Ga2AlAs3 (space group Cm), neutral Ga-on-As antisite (next to 1 Al and 3 Ga), 30-atom cell, from the pure elements
functional: DFT-PBEsol
remark: doubtful
defect formation enthalpy ΔH_f: 2.2 eV

cubic thorium(IV) oxide (ThO2) (space group No. 225), F-for-O substitution (F_O), 1 out of 16
functional: DFT-HSE06
theoretical largest E_g near the Fermi energy: 5.556 eV
theoretical energy gap between occupied and unoccupied states: 0.000 eV
total spin magnetic moment of the cell: 1 μB
maximum local spin moment: 0.032 μB
experiment: undoped ThO2 (fluorite (cubic), Fm-3m): band gap 5.4 eV (single crystal, spectroscopic ellipsometry)